First-principles data

SrSn2Se4 (space group Fdd2) by rVV10 → mean atomic volume 30.9 Å³ per atom [observed: volume = 28.99 Å³/atom (293 K, diffraction)]
HoAu2 (space group I4/mmm) by DFT (LDA) → formation energy -0.93 eV per atom
BaHgSe2 (space group Pmc21) by revPBE+D3 → formation energy -1.17 eV per atom
inverse spinel magnesium ferrite (space group Imma) by BEEF-vdW (remark: in the model cell's axes, which needn't be the real crystal's) → C11 251 GPa, C12 87.2 GPa, C13 110 GPa, C33 233 GPa, C44 87.3 GPa, C66 54.6 GPa
B1 sodium bromide by revPBE+D3 → C33 54.2 GPa, C44 9.7 GPa, C66 9.7 GPa [observed: C44 = 10.15 GPa (NaCl type, single crystal, 298 K, adiabatic)]
BaTm2ZnO5 (space group Pnma) by DFT-PBEsol → formation energy -3.03 eV per atom
MoBr3 (space group Pmmn) by DFT (r2SCAN) → theoretical bandgap 2.06 eV
zinc-blende GaSb (space group F-43m) by DFT (r2SCAN) → lattice parameter a 6.133 Å [observed: a = 6.12 Å (zincblende, 293 K)]
jadarite (NaLiHSiB3O8) by HSE06+D3 → formation energy -2.48 eV per atom
Na2Te (sodium telluride) (space group Fm-3m), geometry from r2SCAN plus rVV10 nonlocal correlation by RPA → formation energy -1.16 eV per atom [observed: formation enthalpy = -351.3 kJ/mol (298 K)]
Ag5SbS4 (space group Cmc21) by BEEF-vdW → mean atomic volume 22.9 Å³ per atom [observed: volume = 20.87 Å³/atom (diffraction)]
cubanite (CuFe2S3) (space group Pnma) by HSE06+D3 (remark: D3 may have made this false) → Fe spin magnetic moment ms 3.50 μ_B [observed: ordered moment = 3.2 μB (for Fe, roughly)]
Ba2HgS5 (space group Pnma), on the r2SCAN+rVV10 structure by G0W0@HSE06 → theoretical bandgap 3.52 eV
hexagonal perovskite Ba3MgSb2O9 by RPBE → formation energy -2.08 eV per atom
Rh2VSn (space group I4/mmm) by r2SCAN+rVV10 → V spin magnetic moment ms 1.75 μ_B
CaWO4 (space group I41/a) by DFT-PBEsol → longitudinal velocity of sound 4.47 km s⁻¹, shear wave velocity 2.28 km s⁻¹, θ_Debye 321 K [observed: longitudinal speed of sound = 4.553 km/s (tetragonal, 295 K, Hill average of measured adiabatic single-crystal elastic constants), transverse speed of sound = 2.472 km/s (tetragonal, 293 K, Hill average of single-crystal elastic constants), Debye temperature = 348.1 K (tetragonal, 295 K, from elastic constants, Hill average of single-crystal elastic constants)]
beta-K3AlF6 (space group I4/m) by optB88-vdW → mean atomic volume 15.2 Å³ per atom
NaSmP2S6 (space group P21/c) by vdW-DF3-opt2 → formation energy -0.98 eV per atom
monoclinic tungsten violet oxide by vdW-DF2 → W spin magnetic moment ms 0.00 μ_B
galena (lead sulphide) by DFT-PBE (remark: without LO-TO splitting) → highest phonon wavenumber at q = 0 (without LO–TO splitting) 42 1/cm [observed: highest zone-centre phonon = 65.04 cm⁻¹ (300 K, zone-centre TO phonon)]
CuHg(SeO3)2 (space group P21/c) by HSEsol → theoretical minimum direct band gap 3.78 eV
NaCl-type calcium selenide by r2SCAN+rVV10 → static dielectric constant κ 10.8 [observed: static permittivity = 7.8]
C1b MnNiSb by RPBE → longitudinal velocity of sound 4.69 km s⁻¹, shear wave velocity 2.53 km s⁻¹, θ_Debye 322 K [observed: Debye temperature = 312 K (bulk value, inelastic neutron scattering)]
beta-sodium tetrahydroborate (space group P42/nmc) by DFT (LDA) (remark: in the model cell's axes, which needn't be the real crystal's) → C11 53.5 GPa, C12 12.0 GPa, C13 13.7 GPa, C33 57.6 GPa, C44 10.4 GPa, C66 12.4 GPa